{"formula": "TaNbC2", "sg": "P-6m2", "xc": "PET-OMat-S (machine-learned potential)", "remark": "without LO-TO splitting", "maximum zone-center phonon frequency (no LO-TO splitting) [cm^-1]": 652}
{"formula": "Ru₂CoPtAl₄", "sg": "Cmmm", "xc": "GGA-PBEsol", "mean density of states in a window of roughly ±0.2 eV centred on EF [states/eV per atom]": 0.393, "spin polarisation of the electronic states near the Fermi level [%]": 4.54, "maximum local spin moment [μ_B]": 0.169}
{"formula": "gallium(II) telluride", "case": "free-standing 2D crystal, on the lattice of GaSe", "xc": "HSE06@PBE", "theoretical direct gap Eg,dir [eV]": 2.955}
{"formula": "HfZrSe₃Te", "sg": "P3m1", "case": "-0.5% biaxial strain in the (0001) plane", "xc": "rev-vdW-DF2", "mean density of states in a window of roughly ±0.2 eV centred on EF [states/eV per atom]": 0.205}
{"formula": "KLaBiTaO₆", "sg": "P4mm", "xc": "r2SCAN+rVV10", "electron band mass [m_e]": 0.48}
{"formula": "m-Ni₄B₃", "xc": "GGA-PBEsol", "mean density of states in a window of roughly ±0.4 eV centred on EF [states/eV per atom]": 0.426}
{"formula": "Pd₂Ni₃", "sg": "R3̄m", "xc": "GGA-PBE", "mean atomic volume [Å³/atom]": 13}
{"formula": "ScInGaN₃", "sg": "C2/m", "xc": "GGA-PBEsol", "electron band mass [m_e]": 0.21}
{"formula": "HfWCSi", "sg": "R3m", "case": "-1% biaxial strain in the (0001) plane", "xc": "GGA-PBEsol", "cell parameter a [Å]": 3.162, "unit-cell edge length c [Å]": 19.26, "mass per unit volume [g/cc]": 12.02, "average nearest-neighbor distance [Å]": 2.274, "smallest first-neighbour distance of tungsten [Å]": 2.127, "longest W bond length in the first coordination shell [Å]": 2.127}
{"formula": "ordered In₀.₇₅Al₀.₂₅N", "sg": "R3m", "xc": "CHGNet 0.3.0 (machine-learned potential)", "second-order elastic constant C44 [GPa]": 11.26, "polycrystalline Poisson's ratio ν (Hill average)": 0.411, "theoretical Vickers hardness (Hv, empirical model) [GPa]": 3.391, "polycrystalline longitudinal elastic wave velocity vl [km/s]": 4.948, "polycrystalline shear wave velocity [km/s]": 1.926, "Debye temperature from elastic wave velocities [K]": 265.6}
{"formula": "ScFePd", "sg": "Imma", "case": "on the lattice of ScRuPd", "xc": "GGA-PBE", "mean density of states in a window of roughly ±0.2 eV centred on EF [states/eV per atom]": 0.925, "spin polarisation of the electronic states near the Fermi level [%]": -47.00, "maximum local spin moment [μ_B]": 2.516}
{"formula": "LaZn", "sg": "Pm-3m", "xc": "WC", "bulk modulus [GPa]": 54}
{"formula": "Ti", "sg": "Fm-3m", "xc": "GFN1-xTB (tight binding)", "mean atomic volume [Å³/atom]": 18, "expt.": "Ti (P63/mmc): volume 17.66 Å³/atom (diffraction)"}
{"formula": "HfZr₂SiO₈", "sg": "I4̄", "case": "at 20 GPa", "xc": "WC", "theoretical energy band gap [eV]": 4.2}
{"formula": "TaSbMo₂O₁₁", "sg": "R3m", "xc": "PBE+D3(BJ)", "mean atomic volume [Å³/atom]": 15}
{"formula": "W3MoO12", "sg": "P4mm", "case": "+1.5% biaxial strain in the (001) plane", "xc": "PET-MAD-S 1.6 (machine-learned potential)", "energy difference ΔE with respect to the unstrained lattice [meV/atom]": 7.293, "avg. in-plane stress (+ = tension) [GPa]": 5.587}
{"formula": "NbSiC₂", "sg": "P6₃mc", "xc": "LAK", "mean density of states in a window of roughly ±0.2 eV centred on EF [states/eV per atom]": 0.390}
{"formula": "MnFe2Pd4Ni5", "sg": "Pmm2", "xc": "GGA-PBEsol", "ΔEf [eV atom⁻¹]": -0.1}
{"formula": "GeHfO3", "sg": "Pm-3m", "xc": "GGA-PBEsol", "mean atomic volume [Å³/atom]": 14}
{"formula": "NbMoN₂", "sg": "P3m1", "xc": "PET-OMat-S (machine-learned potential)", "remark": "without LO-TO splitting", "maximum zone-center phonon frequency (no LO-TO splitting) [cm^-1]": 539}
{"formula": "BaSrHf₂O₆", "sg": "P4/mmm", "xc": "GGA-PBEsol", "second-order elastic constant C33 [GPa]": 360.4, "second-order elastic constant C44 [GPa]": 87.35, "polycrystalline Poisson's ratio ν (Hill average)": 0.247, "polycrystalline longitudinal elastic wave velocity vl [km/s]": 6.277, "polycrystalline shear wave velocity [km/s]": 3.641, "Debye temperature from elastic wave velocities [K]": 498.6}
{"formula": "GaSbBN3", "sg": "P3m1", "case": "on the lattice of GaAlBN3", "xc": "LDA", "mean density of states in a window of roughly ±0.4 eV centred on EF [states/eV per atom]": 0.114}
{"formula": "PdAuAgIn", "sg": "R-3m", "xc": "r²SCAN", "mean density of states in a window of roughly ±0.2 eV centred on EF [states/eV per atom]": 0.294}
{"formula": "Co₃NiSi₈", "sg": "Cmmm", "case": "+2% uniaxial strain along [100]", "xc": "GFN1-xTB (tight binding)", "energy difference ΔE with respect to the unstrained lattice [meV/atom]": 1.930, "tension-positive uniaxial stress [GPa]": 2.581}